DFT results

| Compound | Symmetry | experiment | Method | Cell volume per atom [Å3/atom] |
|---|---|---|---|---|
| Zn2PI | I-42d | - | r2SCAN+rVV10 | 25.2 |
| Sn2Au | No. 166 | Sn2Au (Pbca): volume = 23.72 Å³/atom (diffraction) | r²SCAN | 25.1 |